Calculated properties

1. CsCl-type LuIr(111) slab: DFT-r2SCAN WF 3.70 eV
2. tetragonal CrB(114) slab [#141]: DFT-r2SCAN WF 4.62 eV [measured: CrB (Cmcm): work function 3.03 eV (298 K)]
3. PdRuSbTe3(001) slab [#4]: r2SCAN+rVV10 WF 4.86 eV
4. TiRu3Ga3 [Cmcm], (010) surface: DFT-r2SCAN WF 3.58 eV
5. Ti2GaGeC(001) slab [#62]: DFT-r2SCAN WF 4.07 eV
6. LaCu3 [R-3m], (01-18) surface: r2SCAN+rVV10 WF 3.19 eV
7. Zr7N9(10-2) slab [#12]: DFT-r2SCAN WF 4.04 eV
8. IrSi(210) slab [#198]: DFT-r2SCAN WF 4.98 eV [measured: IrSi (Pnma): work function 5.08 eV (photoemission in UHV)]